| Crystal | Space group | System | observed | Theory | Remark | Result |
|---|---|---|---|---|---|---|
| Pb3SnS4 | Pm | Sb substituting for Sn, 1 in 4 | - | HSE | - | calculated widest gap near the Fermi level 0.479 eV; calculated gap between filled and empty levels 0.000 eV |
| monoclinic ordered Mg0.5Cd0.5S0.25Te0.75 | Pm | As replacing S, on 1 of 4 sublattice sites | - | GGA-PBEsol | - | calculated widest gap near the Fermi level 1.071 eV; calculated gap between filled and empty levels 0.000 eV |
| MgHgSn2P4 | I-4 | Pb substituting for Sn (site 2 of 2), 1 in 8 | - | DD-r2SCANH | - | calculated widest gap near the Fermi level 1.157 eV; calculated gap between filled and empty levels 1.157 eV |
| cubic CuSc5S8 | F-43m | - | - | HSE | - | calculated widest gap near the Fermi level 2.108 eV; calculated gap between filled and empty levels 2.108 eV |
| trigonal ZnCd5Se5Te | P3 | neutral antisite Te on the Cd sublattice (site 3 of 3), supercell of 36 atoms | - | r²SCAN | - | calculated widest gap near the Fermi level 0.757 eV; calculated gap between filled and empty levels 0.757 eV |
| monoclinic SnPSe3 | P2_1/c | - | band gap = 1.73 eV (single crystal) | DD-r2SCANH | - | calculated widest gap near the Fermi level 2.549 eV; calculated gap between filled and empty levels 2.549 eV |
| tetragonal ordered RbNa0.5Li0.5Te | P-4m2 | Sb replacing Te, on 1 of 8 sublattice sites | - | evGW0@r2SCAN | doubtful | calculated widest gap near the Fermi level 1.624 eV |
| rhombohedral AlSc2YN4 | R-3m | neutral antisite Al on the Sc sublattice, supercell of 32 atoms | - | DFT-LDA | - | calculated widest gap near the Fermi level 0.250 eV; calculated gap between filled and empty levels 0.250 eV |
| orthorhombic ordered In0.4Ga0.6N | Imm2 | neutral Ga vacancy (site 2 of 2), supercell of 30 atoms | In0.4Ga0.6N (alloy, P63mc): band gap = 2.05 eV (film, optical transmission) | r²SCAN | - | calculated widest gap near the Fermi level 0.283 eV; calculated gap between filled and empty levels 0.283 eV |
| SnPt3S3Se5 | Pm | - | - | B1WC | - | calculated widest gap near the Fermi level 0.937 eV; calculated gap between filled and empty levels 0.937 eV |
| triclinic ScSb3Se6 | P1 | - | - | HSE06+D3(BJ) | - | calculated widest gap near the Fermi level 0.601 eV; calculated gap between filled and empty levels 0.601 eV |
| zinc aluminate spinel | - | H replacing O, on 1 of 16 sublattice sites | - | GGA-PBEsol | - | calculated widest gap near the Fermi level 4.326 eV; calculated gap between filled and empty levels 0.000 eV |